Simulation summary

We ran PBE0@PBE on the magnesium mercury telluride MgHgTe₂ [R3m] and found that its computed band gap is 1.56 eV.
When tin(IV) oxide (SnO₂) [P4₂/mnm] (in the unit cell of IrO₂) is calculated with r2SCAN, the computed band gap is 3.49 eV. As measured, unstrained SnO2 (P42/mnm) has a band gap of 3.6 eV (300 K, optical).
We ran HSE06@PBE on Ga2 Se1 Te1 [P-3m1] and found that its computed band gap is 0.89 eV. In the lab, GaTe0.5Se0.5 (alloy, monoclinic, C2/m) shows a band gap of 1.8 eV (nanostructure, photoluminescence).
When Ge1 Si1 V1 Zr1 [Pmm2] (in the unit cell of ZrTiSiGe) is calculated with PBEsol, the computed band gap is 0.00 eV.
We ran LDA on cubic boron nitride (-1% isotropic strain within the (001) plane) and found that its computed band gap is 4.23 eV. Experiment gives unstrained BN (cubic, F-43m) a band gap of 6.4 eV.
When InBSeF4 [F-43m] is calculated with LDA, the computed band gap is 0.00 eV.
When TiSiO4 [Cmmm] (+0.8% biaxial strain in the (001) plane) is calculated with GW (G0W0@LDA), the computed band gap is 2.78 eV.
When the tantalum niobium carbide Ta₄NbC₅ [I4/mmm] ([001]–[110] shear strain: +3.6%) is calculated with PBE, the computed band gap is 0.00 eV.
We ran LDA on hafnium(IV) silicate (HfSiO₄) [I-4m2] and found that its computed band gap is 4.01 eV. Measurements on HfSiO4 (amorphous) find a band gap of 6.0 eV.
When plumbous fluoride (PbF₂) [P4₂/mnm] (pressure: 2.5 GPa) is calculated with HSE06@PBE, the computed band gap is 4.67 eV. Experimentally, PbF2 (CaF2 type, Fm-3m) at ambient pressure has a band gap of 5.0 eV (approximate).
When Ge1 Hf1 Mg2 O6 [R3] (+2.25% (0001) biaxial strain, out-of-plane dimension fixed) is calculated with PBE, the computed band gap is 3.35 eV.
We ran r2SCAN on Nb2CP [P63/mmc] and found that its computed band gap is 0.00 eV.
When the calcium lead tin oxide Ca₂PbSnO₆ [I4/m] (pressure: 6 GPa) is calculated with HSE06@PBE, the computed band gap is 2.50 eV.
We ran PBE+D3(BJ) on the indium gallium sulfide InGaS₂ [P-3m1] and found that its computed band gap is 1.01 eV.
We ran rev-vdW-DF2 on cadmium monosulfide (CdS) [P6₃/mmc] and found that its computed band gap is 0.52 eV. Experimentally, CdS (wurtzite, P63mc) has a band gap of 2.41 eV (direct).
We ran HSE06 on elemental silicon (Si) and found that its computed band gap is 1.15 eV. When it is measured, the band gap is 1.11 eV (300 K).
We ran HSEsol on titanium(IV) oxide (TiO₂) [P3₁21] (-0.8% axial strain in the [1-100] direction) and found that its computed band gap is 4.96 eV. In the lab, unstrained TiO2 (phase not stated) shows a band gap of 3.0 eV (298 K).
When 8H-ZnS [P63mc] is calculated with HSE06@PBE, the computed band gap is 3.33 eV. As measured, ZnS (P63mc) has a band gap of 3.83 eV (8H).
When rutile germanium(IV) oxide is calculated with rVV10, the computed band gap is 1.10 eV. When it is measured, the band gap is 4.68 eV (rutile).
When Sc2InN3 [P-3m1] (-2% uniaxial strain along [0001]) is calculated with PBE, the computed band gap is 1.10 eV.
When C1 Ca3 Se1 [Pm-3m] is calculated with PBEsol+D3(BJ), the computed band gap is 0.00 eV.
We ran HSE06 on the lead hafnium titanium oxide Pb₂HfTiO₆ [I4/m] (-1.6% isotropic strain within the (001) plane) and found that its computed band gap is 3.33 eV.
We ran HSE06 on the tungsten molybdenum silicide WMo₂Si₆ [C222] (-1% axial strain in the [100] direction) (remark: doubtful: the step to a band edge, which was taken from another method's bands, may not hold here) and found that its computed band gap is 0.44 eV.
We ran PBE0@PBE on the calcium tin zirconium oxide CaSnZr₂O₆ [P4/mmm] (pressure: 4 GPa) and found that its computed band gap is 4.76 eV.
We ran vdW-DF-cx on the tantalum tungsten titanium nitride TaWTi₂N₄ [P3m1] (+2.4% uniaxial deformation along [0001], cell otherwise fixed) and found that its computed band gap is 0.00 eV.
We ran WC on cadmium diphosphide (CdP₂) [I4₁22] ([110]–[001] shear strain: +4.5%) and found that its computed band gap is 0.66 eV. Measurements on unstrained CdP2 (phase not stated) find a band gap of 1.93 eV (approximate).
When Nb1 O1 S5 Ta1 Tl2 [Pmmm] (pressure: 2 GPa) is calculated with PBEsol, the computed band gap is 0.00 eV.
When tantalum nickel sulfide (Ta₂NiS₅) [Cmcm] (+0.5% isotropic strain within the (010) plane) is calculated with LDA, the computed band gap is 0.00 eV. In experiments on unstrained Ta2NiS5 (orthorhombic layered Cmcm), the band gap is 0.27 eV (single crystal, infrared spectroscopy).
We ran HSE06 on lutetium scandium oxide (LuScO₃) [P3m1] and found that its computed band gap is 5.38 eV.
When Hf2ZrTiO8 [P-42m] (-1.5% biaxial strain in the (001) plane) is calculated with HSE06, the computed band gap is 5.17 eV.
When Al1 As1 In1 Sb1 [Pmm2] is calculated with r2SCAN0, the computed band gap is 1.80 eV.
We ran LDA on Mo3 S7 Ta1 Te1 [Cm] (-1.5% isotropic strain within the (100) plane) and found that its computed band gap is 0.00 eV.